compound, space group, lab value, theory, V/N [Å³/atom]
KAu2F7, C2/c, -, DFT-r2SCAN, 16.9
Hf₄CoC₂, Cmcm, -, DFT-r2SCAN, 15.0
KNaAs₂O₆, C2/c, -, DFT-r2SCAN, 14.9
VCo2Ni5, Fmm2, -, DFT-r2SCAN, 10.8
C₈H₈S₄, P2₁/c, -, r2SCAN+rVV10, 11.7
UNI, P4/nmm, volume 24.43 Å³/atom (diffraction), r2SCAN+rVV10, 24.0
Ca₃Ag₃SiP₂, P6̄2m, -, DFT-r2SCAN, 20.0
Np₂O₂Se, P3̄m1, -, DFT-r2SCAN, 19.2
LaAg₂Zn₁₀, Fmmm, -, DFT-r2SCAN, 16.5
AuAlSn, P4/nmm, -, DFT-r2SCAN, 21.4
Ni6Al2B, Fm-3m, -, DFT-r2SCAN, 10.6
Li₂PbCeBr₈, P1̄, -, r2SCAN+rVV10, 31.5
Ni2PdZn4, I4/mmm, -, DFT-r2SCAN, 13.8
SrHAsO₄, P2/c, -, DFT-r2SCAN, 12.5
C₁₄H₁₀CdN₁₂S₂, C2/c, -, r2SCAN+rVV10, 11.8
C12H8FeN4S2, C2/c, -, r2SCAN+rVV10, 11.3